Calculated properties

* AlB3N4 (No. 44): GFN1-xTB (tight binding) (remark: doubtful: it relaxed to a cell whose proportions differ from the given one's by over 8%; without LO-TO splitting) ω_max(Γ) 1441 cm⁻¹
* WMoS2Se2 (No. 187), (0001) plane strained biaxially by -1%: PET-OMAD-S+D3(BJ) (machine-learned potential) (remark: without LO-TO splitting) ω_max(Γ) 459 cm⁻¹
* alpha-Sn: CHGNet 0.3.0 (machine-learned potential) (remark: without LO-TO splitting) ω_max(Γ) 137 cm⁻¹; vs measured: Sn (diamond cubic (alpha-Sn), Fd-3m): highest zone-centre phonon 198 cm⁻¹ (film, 300 K, Raman spectroscopy)
* LiInO2 (No. 166), +1.5% strain along the [0001] axis, no transverse cell relaxation: PET-OMAD-S (machine-learned potential) (remark: without LO-TO splitting) ω_max(Γ) 470 cm⁻¹
* LiAgIn2Se4 (I-4): PBE+D3 (remark: without LO-TO splitting) ω_max(Γ) 354 cm⁻¹
* Al2NP (No. 160), under +3.38% shear between [0001] and [1-100]: PBE+D3(BJ) (remark: without LO-TO splitting) ω_max(Γ) 647 cm⁻¹
* 1T-HfSe2 (P-3m1), +1% biaxial strain in the (0001) plane, other dimensions held: r²SCAN+rVV10 (remark: without LO-TO splitting) ω_max(Γ) 217 cm⁻¹
* In2Ga2N3As (No. 6): GFN1-xTB (tight binding) (remark: without LO-TO splitting) ω_max(Γ) 472 cm⁻¹
* Nb8AsP7 (No. 5): MACE-MPA-0 (machine-learned potential) (remark: without LO-TO splitting) ω_max(Γ) 287 cm⁻¹
* TiTe2, 2D sheet: r2SCAN (remark: without LO-TO splitting) ω_max(Γ) 269 cm⁻¹
* SiO2 (Fddd), +0.5% biaxial strain in the (001) plane: PBEsol (remark: without LO-TO splitting) ω_max(Γ) 1234 cm⁻¹; vs measured: unstrained SiO2 (P42/mnm): highest zone-centre phonon 966.2 cm⁻¹ (Raman)
* Cd4MnSe5 (No. 160): MACE-MPA-0 (machine-learned potential) (remark: without LO-TO splitting) ω_max(Γ) 209 cm⁻¹
* RbNiFeAs2 (No. 119): PET-OMat-S (machine-learned potential) (remark: without LO-TO splitting) ω_max(Γ) 294 cm⁻¹
* Ge3Si (No. 186), -2.4% (0001) biaxial strain, out-of-plane dimension fixed: GFN1-xTB (tight binding) (remark: without LO-TO splitting) ω_max(Γ) 359 cm⁻¹
* In2SeS (No. 31): PET-MAD-S 1.6 (machine-learned potential) (remark: doubtful: it relaxed to a cell whose proportions differ from the given one's by over 8%; without LO-TO splitting) ω_max(Γ) 312 cm⁻¹
* Pb2ZrSnO6 (P4/mmm): SevenNet-0 (machine-learned potential) (remark: without LO-TO splitting) ω_max(Γ) 718 cm⁻¹
* TiNbSi4 (No. 22): MACE-MPA-0 (machine-learned potential) (remark: without LO-TO splitting) ω_max(Γ) 383 cm⁻¹
* HgIn2Se4 (No. 82), (001) plane strained biaxially by +1.5%: PET-MAD-S 1.6 (machine-learned potential) (remark: without LO-TO splitting) ω_max(Γ) 209 cm⁻¹
* Y2Pd2SiTe (No. 160): PET-OMat-S (machine-learned potential) (remark: without LO-TO splitting) ω_max(Γ) 239 cm⁻¹
* Au4NBr (No. 215): PBEsol (remark: without LO-TO splitting) ω_max(Γ) 658 cm⁻¹
* Cd6S3SeTe2 (No. 156): PET-OMat-S (machine-learned potential) (remark: without LO-TO splitting) ω_max(Γ) 273 cm⁻¹
* Ba2ZrPbO6 (No. 123), +2.4% (001) biaxial strain, out-of-plane dimension fixed: PBEsol (remark: without LO-TO splitting) ω_max(Γ) 679 cm⁻¹
* hcp V (No. 194): LDA (remark: without LO-TO splitting) ω_max(Γ) 341 cm⁻¹
* MgGeN2 (R-3m): PET-MAD-S 1.6 (machine-learned potential) (remark: without LO-TO splitting) ω_max(Γ) 734 cm⁻¹
* YbH2 (Pnma), -2% uniaxial strain along [100]: PBEsol (remark: without LO-TO splitting) ω_max(Γ) 1237 cm⁻¹
* LiNbO3-type LiTaO3: PBEsol (remark: without LO-TO splitting) ω_max(Γ) 906 cm⁻¹
* cubic perovskite PbZrO3: r2SCAN (remark: without LO-TO splitting) ω_max(Γ) 546 cm⁻¹
* CdHgSSe (No. 156): MACE-MPA-0 (machine-learned potential) (remark: without LO-TO splitting) ω_max(Γ) 236 cm⁻¹
* MgMnTe2 (P3m1): PET-OMat-S+D3(BJ) (machine-learned potential) (remark: not the ground state; without LO-TO splitting) ω_max(Γ) 253 cm⁻¹
* Si3CO8 (No. 5): SevenNet-0 (machine-learned potential) (remark: without LO-TO splitting) ω_max(Γ) 1146 cm⁻¹
* ε-CoSi, (001) plane strained biaxially by +1%: PBE (remark: without LO-TO splitting) ω_max(Γ) 418 cm⁻¹; vs measured: unstrained CoSi (B20 cubic, P213): highest zone-centre phonon 423.4 cm⁻¹ (single crystal, 40 K, inelastic neutron scattering)
* ScHfFe4 (No. 216): PET-OMat-S (machine-learned potential) (remark: without LO-TO splitting) ω_max(Γ) 342 cm⁻¹